Ba₃SrB₈S₁₆ (space group P422, No. 89) (temperature: 300) was studied in Boltzmann equation in PET-MAD, on a structure that the potential relaxed and DFT didn't, where its mean lattice thermal conductivity at 300 K by the Boltzmann equation in a learned potential equals 6.79 W/(m K), its lattice thermal conductivity in its best direction at 300 K by the Boltzmann equation in a learned potential equals 16.68 W/(m K), its lattice thermal conductivity in its worst direction at 300 K by the Boltzmann equation in a learned potential equals 1.85 W/(m K), its ratio of the best direction's lattice thermal conductivity to the worst's at 300 K by the Boltzmann equation in a learned potential equals 9.02, its mean lattice thermal conductivity with one isotope of each element at 300 K by the Boltzmann equation in a learned potential equals 7.08 W/(m K) and its mean width of the phonons, as a share of their frequency, at 300 K by the Boltzmann equation in a learned potential equals 1.6 %.

Within r²SCAN, Ba2CePtO6 (space group Fm-3m) is found to have a shear modulus of 67 GPa and a Young's modulus of 176 GPa.

Within Boltzmann equation in r²SCAN, LaB₂N₃ (space group Cm, No. 8) (temperature: 300) is found to have a mean lattice thermal conductivity in r2SCAN at 300 K of 24.5 W/(m K), a lattice thermal conductivity in its worst direction at 300 K by the Boltzmann equation in r2SCAN of 20.83 W/(m K), a ratio of the best direction's lattice thermal conductivity to the worst's at 300 K by the Boltzmann equation in r2SCAN of 1.35, a mean width of the phonons, as a share of their frequency, at 300 K by the Boltzmann equation in r2SCAN of 1.2 % and a share of the lattice thermal conductivity that is tunnelling between modes at 300 K by the Boltzmann equation in r2SCAN of 1 %.

Within r²SCAN, Nb3As2Se5 (space group Pm-3m) is found to have a formation energy of -0.78 eV/atom.

Within GGA-PBEsol, Ta₂WRu (space group Fm3̄m, No. 225) is found to have a phonon-limited resistivity at 300 K along the best direction, with spin-orbit coupling of 10.66 μΩ cm, a ratio of the highest to the lowest resistivity by direction, with spin-orbit coupling of 1, a phonon-limited resistivity at 77 K by Ziman's formula, with spin-orbit coupling of 1.46 μΩ cm, a rise of the phonon-limited resistivity with temperature at 300 K, with spin-orbit coupling of 0.37 % per K, a Drude lifetime of the electrons at 300 K, with spin-orbit coupling of 37.0 fs and a plasma energy in PBEsol, with spin-orbit coupling of 3.52 eV.

Within r²SCAN, NaAuF4 (space group I4/mcm) is found to have a volume of 13.7 Å³/atom. When NaAuF4 (I4/mcm) is measured, the volume is 13.90 Å³/atom (diffraction).

Sc₂Ru₂Rh₄C (space group I4/mmm, No. 139) was studied in r²SCAN+rVV10, where its calculated band gap equals 0.00 eV.

Within PBEsol, at 300 K with vibrations, Yb₃AuHg₂Cd₃ (space group P6̄2m, No. 189) is found to have a volume at 300 K with vibrations by PBEsol of 23.76 Å³ per atom.

sodium aluminum dioxide (space group P4/nmm, No. 129) was studied in r²SCAN, where its static dielectric constant equals 6.5.

Within GW (G0W0 from r²SCAN), KPH2 (space group Imm2) is found to have a calculated band gap of 4.34 eV.

Within Boltzmann equation in r²SCAN, CsBeB₃N₄ (space group P6₃/mmc, No. 194) (temperature: 300) is found to have a mean lattice thermal conductivity at 300 K by the Boltzmann equation in r2SCAN of 16.91 W/(m K), a lattice thermal conductivity in r2SCAN at 300 K in the worst direction of 2.47 W/(m K), a ratio of the lattice thermal conductivity in r2SCAN at 300 K in the best direction to that in the worst of 9.7, a mean width of the phonons, as a share of their frequency, in r2SCAN at 300 K of 5.3 % and a share of the lattice thermal conductivity that is tunnelling between modes at 300 K by the Boltzmann equation in r2SCAN of 1 %.

Hg₂O₂·H₂O (space group P2₁, No. 4) was studied in r²SCAN+D4, where its volume equals 13.5 Å³/atom.

lithium hexafluoromolybdate(IV) (space group P2₁/c, No. 14) was studied in r²SCAN+U (remark: the magnetic order is undecided), where its net magnetic moment equals 0.22 μB/atom.

diniobium pentoxide (space group P2/m, No. 10) was studied in HSE06, where its calculated band gap equals 3.19 eV. As measured, Nb2O5 (phase not stated) has a band gap of 3.4 eV (n-type).

LaPt₅ (space group P6/mmm, No. 191) was studied in r²SCAN, where its formation energy equals -0.83 eV/atom.

Within r²SCAN+rVV10, Mo₂Si₃ (space group I4/mmm, No. 139) is found to have a width of the hyperbolic range of photon energy of 0.00 eV, a chroma C* of 6, a lightness L* of 69, a redness a* of 6, a yellowness b* of 0.00 and a least plasma energy over polarisations of 4.53 eV.